Simulation summary

Calculations on Ni4InSb (space group No. 187) with LDA (remark: doubtful: it includes the strain energy of another functional's geometry) yield a formation energy of -0.04 eV/atom.
With GGA-PBEsol, we obtain for HgIn2S4 (space group Fd-3m) a formation energy of -0.52 eV/atom.
Calculations on a sheet of Sn2GeSe6 with GGA-PBE yield a formation energy of -0.26 eV/atom.
Calculations on In2GaAsSb2 (space group No. 44) with PET-OMat-S (machine-learned potential) yield a formation energy of -0.14 eV/atom.
Calculations on Sb4As2PNF2 (space group No. 8) with r²SCAN (remark: doubtful: it includes the strain energy of another functional's geometry) yield a formation energy of -0.41 eV/atom.
With GGA-PBEsol, we obtain for ordered HfTi2Ta0.5Nb0.5O8 (space group No. 44) a formation energy of -3.10 eV/atom.
With GGA-PBE, we obtain for Li2ZnGe2O6 (space group No. 3) a formation energy of -1.75 eV/atom.
With PBE+D3(BJ), we obtain for Mg3PSb (space group No. 67) a formation energy of -0.34 eV/atom.
Calculations on a 2D slab of paraguanajuatite (bismuth selenide) (1L) with PBE+D3(BJ)+SOC (remark: doubtful: it includes the strain energy of another functional's geometry) yield a formation energy of -0.25 eV/atom.
With GGA-PBE, we obtain for ordered Sc0.5Al0.25In0.25N (space group No. 25) (remark: doubtful: it includes the strain energy of another functional's geometry) a formation energy of -1.03 eV/atom.
With LDA, we obtain for ordered W1.5Mo1.5BP (space group No. 38) (remark: doubtful: it includes the strain energy of another functional's geometry) a formation energy of -0.30 eV/atom.
With MACE-MPA-0 (machine-learned potential), we obtain for SnSb2Te4 (space group No. 166) (remark: doubtful: it includes the strain energy of another functional's geometry) a formation energy of -0.21 eV/atom. As measured, it has a formation enthalpy of -0.2079 eV/atom (298 K, EMF).
Calculations on a 2D slab of ordered InSe0.5S0.5 (space group No. 156) (1L) with PBE+D4 (remark: doubtful: it includes the strain energy of another functional's geometry) yield a formation energy of -0.47 eV/atom.
With GGA-PBE, we obtain for alpha-cristobalite silica (space group No. 92) (remark: doubtful: it includes the strain energy of another functional's geometry) a formation energy of -2.68 eV/atom. As measured, it has a formation enthalpy of -909.5 kJ/mol, or -3.142 eV/atom (α-cristobalite, 298 K).
With PBE+D3(BJ), we obtain for α-SnO (space group P4/nmm) a formation energy of -1.35 eV/atom. In the lab, SnO (P4/nmm) shows a formation enthalpy of -286 kJ/mol (tetragonal).
Calculations on Mg8ZnCdO10 (space group P2/m) with GGA-PBE yield a formation energy of -2.39 eV/atom.
With r²SCAN, we obtain for Sr2HfZrO6 (space group C2/m) (remark: doubtful: it includes the strain energy of another functional's geometry) a formation energy of -3.69 eV/atom.
Calculations on IrPtNi2Si4 (space group No. 6) with LDA (remark: doubtful: it includes the strain energy of another functional's geometry) yield a formation energy of -0.67 eV/atom.
With PET-MAD-S 1.6+D3(BJ) (machine-learned potential), we obtain for ordered WS1.5Se0.5 (space group No. 8) a formation energy of -0.92 eV/atom.
Calculations on BiSb3Te6 (space group No. 6) with LDA (remark: doubtful: it includes the strain energy of another functional's geometry) yield a formation energy of -0.12 eV/atom.
Calculations on TiMo2Si6 (space group No. 21) with PET-OMat-S (machine-learned potential) yield a formation energy of -0.50 eV/atom.
With LDA, we obtain for a 2D slab of PbSe (lead selenide) (space group No. 63) (1L) (remark: doubtful: it includes the strain energy of another functional's geometry) a formation energy of -0.35 eV/atom.
With r²SCAN, we obtain for Ag3NbS4 (space group No. 215) a formation energy of -0.58 eV/atom.
With PBE+D3(BJ), we obtain for ordered Mg1.5Cd0.5HF3 (space group No. 12) (remark: doubtful: it includes the strain energy of another functional's geometry) a formation energy of -2.36 eV/atom.
With MACE-MPA-0 (machine-learned potential), we obtain for Li2NbBiO6 (space group R3) a formation energy of -1.96 eV/atom.
Calculations on Na2WO4 (space group Fd-3m) with WC yield a formation energy of -2.14 eV/atom. In experiments on it, the formation enthalpy is -1542 kJ/mol (298 K, Kubaschewski's thermochemical tables).
Calculations on Na3LiH4 (space group Pm-3m) with LDA (remark: doubtful: it includes the strain energy of another functional's geometry) yield a formation energy of -0.32 eV/atom.
Calculations on ReCoP (space group No. 62) with WC (remark: doubtful: it includes the strain energy of another functional's geometry) yield a formation energy of -0.41 eV/atom.
Calculations on ScAl2B5N8 (space group No. 8) with PET-OMat-S (machine-learned potential) yield a formation energy of -0.89 eV/atom.
With GGA-PBEsol, we obtain for AuP2I (space group Pmma) a formation energy of 0.04 eV/atom.
With PET-MAD-S 1.6 (machine-learned potential), we obtain for Na2HgSn (space group No. 216) a formation energy of -0.26 eV/atom.
Calculations on ScAlIn2O6 (space group R3) with GGA-PBE (remark: doubtful: it includes the strain energy of another functional's geometry) yield a formation energy of -2.30 eV/atom.